{"compound": "Tl3BS3", "space_group": "#11", "method": "r²SCAN", "mean atomic volume [A^3/atom]": 26.0, "measured": "volume = 24.98 Å³/atom (diffraction)"}
{"compound": "PrRuBN", "space_group": "P4/nmm", "method": "PBEsol, quasi-harmonic to first order", "mean linear CTE (300–1000 K, PBEsol) [10⁻⁶/K]": 8.9, "mean linear thermal expansivity at 300 K calculated with the PBEsol functional [10⁻⁶/K]": 7.8, "PBEsol Grüneisen parameter γ at 300 K": 1.78, "PBEsol temperature derivative of pressure at constant volume at 300 K [MPa/K]": 4.45}
{"compound": "AgScS2", "space_group": "#160", "method": "r²SCAN", "static dielectric constant κ": 18.4}
{"compound": "Ba2SrNbO5(OH)", "space_group": "P21", "method": "DD-r2SCANH with spin-orbit coupling", "DD-r2SCANH minimum direct gap minus fundamental gap [eV]": 0.00}
{"compound": "Li3AgTe4", "space_group": "Pnma", "method": "HSE06", "calculated minimum direct band gap [eV]": 1.73}
{"compound": "Zr2NCl2", "space_group": "#164", "method": "r2SCAN, from the optical spectrum", "intraband plasma energy ħω_p [eV]": 4.30}
{"compound": "simple cubic Bi", "system": "no spin", "method": "r2SCAN+rVV10", "density [g/cc]": 10.27, "cohesive energy of the solid [eV atom⁻¹]": 2.49, "electronic DOS g(EF) [per eV per atom]": 0.525, "measured": "Bi (R-3m): density = 9.747 g/cm³ (at STP), cohesive energy = 209.6 kJ/mol (sublimation enthalpy to atoms)"}
{"compound": "BaBi2Sb2O9", "space_group": "#139", "method": "r²SCAN", "electron density-of-states effective mass [m_e]": 0.47, "minimum directional electron effective mass [m_e]": 0.32, "electron effective mass in the heaviest direction [m_e]": 1.36, "energy separation to the next conduction band at the CBM [eV]": 1.91, "valence-band DOS effective mass [m_e]": 4.08, "mh* along the lightest direction [m_e]": 1.52}
{"compound": "ScTiAlB2", "space_group": "#38", "method": "r²SCAN", "mean atomic volume [A^3/atom]": 12.4}
{"compound": "LiTlHgO3", "space_group": "#12", "method": "r²SCAN", "density [g/cc]": 9.57, "energy above the lowest-energy combination of other phases [meV atom⁻¹]": 118, "cohesive energy of the solid [eV atom⁻¹]": 3.00}
{"compound": "KCu2Se2", "space_group": "#139", "method": "r²SCAN", "intraband plasma energy at the r2SCAN level [eV]": 2.65, "electrical resistivity of a square nanowire 8 nm wide at 300 K (r2SCAN) [micro-ohm cm]": 49.7, "phonon contribution to the resistivity at 77 K (Ziman formula, r2SCAN meta-GGA) [micro-ohm cm]": 9.45, "phonon-limited (1/ρ)(dρ/dT) at T = 300 K from r2SCAN [% per K]": 0.35, "τ_Drude(300 K) [fs]": 14.6, "r2SCAN electrical resistivity anisotropy ratio (max/min)": 7.44}
{"compound": "CaZn", "space_group": "#63", "method": "r²SCAN", "integrated solar absorptance A_sol of an optically flat surface [%]": 25, "−Re(ε)/Im(ε) at a wavelength of 555 nm": 1.45, "reflectivity at 555 nm [%]": 71, "luminous transmittance in daylight (10 nm film) [%]": 48, "reflectivity difference ΔR between polarisations at λ = 555 nm [points]": 17, "middle principal plasma frequency normalised by the highest": 0.81}
{"compound": "IrZn", "space_group": "P-6m2", "method": "r²SCAN", "phonon-limited resistivity at 300 K along the most conductive direction (r2SCAN) [micro-ohm cm]": 4.52, "r2SCAN electrical resistivity anisotropy ratio (max/min)": 3.53, "phonon contribution to the resistivity at 77 K (Ziman formula, r2SCAN meta-GGA) [micro-ohm cm]": 1.62, "phonon-limited (1/ρ)(dρ/dT) at T = 300 K from r2SCAN [% per K]": 0.35, "τ_Drude(300 K) [fs]": 10.9, "intraband plasma energy at the r2SCAN level [eV]": 7.20}
{"compound": "Ca2Al7Si", "space_group": "P4mm", "method": "r²SCAN", "spectral width of the hyperbolic region [eV]": 0.00, "chroma": 2, "perceptual lightness L*": 82, "redness (a*)": -1, "yellowness (b*)": -1, "lowest plasma energy Ep over electric-field directions [eV]": 2.50}
{"compound": "CaMgZr2N4", "space_group": "#119", "method": "r²SCAN", "mean atomic volume [A^3/atom]": 12.3}
{"compound": "As3P", "space_group": "R3m", "method": "PBEsol", "E_f [eV atom⁻¹]": 0.02}
{"compound": "Sr2CuWO6", "space_group": "I4/m", "method": "r²SCAN", "calculated minimum direct band gap [eV]": 0.95}
{"compound": "ZrTi(CN2)N2", "space_group": "#156", "method": "r2SCAN+rVV10", "density [g/cc]": 4.27, "energy above the lowest-energy combination of other phases [meV atom⁻¹]": 89, "cohesive energy of the solid [eV atom⁻¹]": 6.57}
{"compound": "PbS", "space_group": "#63", "method": "DD-r2SCANH with spin-orbit coupling", "calculated Eg [eV]": 1.39, "measured": "PbS (Fm-3m): band gap = 0.41 eV (powder, diffuse reflectance)"}
{"compound": "Ca2Pd", "space_group": "#139", "method": "r2SCAN+rVV10", "E_exfol [meV/Å²]": 72.6, "exfoliation energy per unit area without the van der Waals term [meV/Å²]": 63.1}
{"compound": "CsCl-type LuPd", "space_group": "Pm-3m", "method": "r²SCAN", "density [g/cc]": 11.65, "cohesive energy of the solid [eV atom⁻¹]": 5.14, "electronic DOS g(EF) [per eV per atom]": 0.539}
{"compound": "K2P2S6", "space_group": "#71", "method": "HSE06", "calculated minimum direct band gap [eV]": 2.65}
{"compound": "KHTe", "space_group": "#38", "method": "HSE06", "calculated minimum direct band gap [eV]": 3.17}
{"compound": "SnTa2O6", "space_group": "C2/c", "system": "gap: G0W0, wavelength: 589, thickness: 500", "method": "r2SCAN+rVV10 with independent particles and G0W0's gap", "spread in the absorption edge across light polarizations [eV]": 0.24, "optical absorption coefficient α at 589 nm [per μm]": 0.00, "independent-particle electronic dielectric constant": 5.01, "constringence": 22.7}